First-principles data

## cubic Fe3Ge in Pm-3m
MS-PBEl results
density of states within about 0.4 eV of the Fermi energy: 0.631 states/eV per atom
degree of spin polarisation around EF: -22.60 %
maximum local spin moment: 2.237 Bohr magnetons
measured: ordered moment = 2.2 μB (for Fe, magnetization and Mossbauer spectroscopy)

## triclinic KHSe3 in P-1, (100) facet, d_slab = 12.6 Å
BEEF-vdW results
computed band-gap energy: 1.1 eV

## orthorhombic MgLa3Al in Cmcm
BLYP results
computed band-gap energy: 0.0 eV

## tetragonal ZrTiPd in P4/nmm, (001) facet, d_slab = 10.5 Å
PBEsol+DMFT results
maximum long-time d-shell magnetic moment in the paramagnetic phase: 0.184 Bohr magnetons
largest equal-time local magnetic moment of any d shell: 1.665 Bohr magnetons
quasiparticle mass enhancement: 1.060

## rock-salt YSb, (001) facet, d_slab = 18.4 Å
DFT-r2SCAN results
surface energy per unit area: 0.6 J/m^2

## monoclinic BiAs2SbSe2Te4 in Pm
MACE-MPA-0 (machine-learned potential) results
remark: doubtful: it includes the strain energy of another functional's geometry
energy of mixing ΔE_mix (reference states: Bi3SbSe2Te4 and As3SbSe2Te4, both in space group R3m): 11.95 meV/atom

## tetragonal Au5AgGa2 in I4/mcm, substitutional palladium impurity at the silver site (PdAg), on 1 of 4 sublattice sites
DFT-HSE06 results
substitution energy E_sub: -0.4 eV

## tetragonal Hf2Pt9Pd in P4/mmm, neutral carbon in an interstitial position (C_i), 24-atom supercell, elemental reference states
DFT-PBEsol results
remark: doubtful
E_form: 1.1 eV